1. orthorhombic tin(II) sulfide(100) in P2_12_12_1, No. 19, terminated by Sn over Sn and S, from the bulk band edges: r2SCAN+rVV10 conduction band minimum below the vacuum level 3.8 eV [expt.: SnS (orthorhombic (GeS-type, Pnma)): electron affinity 3.78 eV ((100) face, photoemission plus optical absorption)]
2. BaCo2(PO4)2 in R-3, (0001) surface, ending in Co over 3 O, from the bulk band edges: DFT-HSE06 conduction band minimum below the vacuum level 3.1 eV
3. tetragonal ordered Ga0.75Al0.25P(110) in I-42m, No. 121, terminated by GaAlP2 over Ga2P2, from the bulk band edges: DFT-HSE06 conduction band minimum below the vacuum level 3.6 eV
4. V2Se9 in C2/c, (11-1) surface, ending in Se over Se and Se, from the bulk band edges: r2SCAN+rVV10 conduction band minimum below the vacuum level 4.2 eV
5. orthorhombic rubidium hypophosphite(100) in Pnma, No. 62, terminated by H over RbPO2, from the bulk band edges: DFT-r2SCAN conduction band minimum below the vacuum level 0.4 eV
6. Au3TaTe4 in P-43m, (100) surface, ending in half a plane of Au over 2 Te, from the bulk band edges: r2SCAN+rVV10 conduction band minimum below the vacuum level 3.2 eV
7. SrMg5P4 in P-3m1, (10-10) surface, ending in half a plane of Mg2P2 over half a plane of Mg2P2 and SrMg, from the bulk band edges: DFT-HSE06 conduction band minimum below the vacuum level 3.5 eV
8. orthorhombic CaCuO2(001) in Cmmm, No. 65, terminated by half a plane of Ca over CuO2, from the bulk band edges: DFT-r2SCAN (remark: The ionisation energy lies outside the usual range, so it may be wrong) conduction band minimum below the vacuum level 0.3 eV
9. monoclinic SrCa3IrO6(11-1) in C2, No. 5, terminated by Ca2O over O, from the bulk band edges: DFT-HSE06 conduction band minimum below the vacuum level 2.4 eV
10. In6WO12 in R-3, (0001) surface, ending in 3 O over 3 O and 3 In, from the bulk band edges: DFT-HSE06 conduction band minimum below the vacuum level 4.4 eV
11. monoclinic C8H4O4Sn(10-1) in C2, No. 5, terminated by O over HO, from the bulk band edges: DFT-HSE06 conduction band minimum below the vacuum level 3.4 eV
12. 3R-NbS2 in R3m, (0001) surface, ending in S over Nb, from the bulk band edges: DFT-HSE06 conduction band minimum below the vacuum level 5.8 eV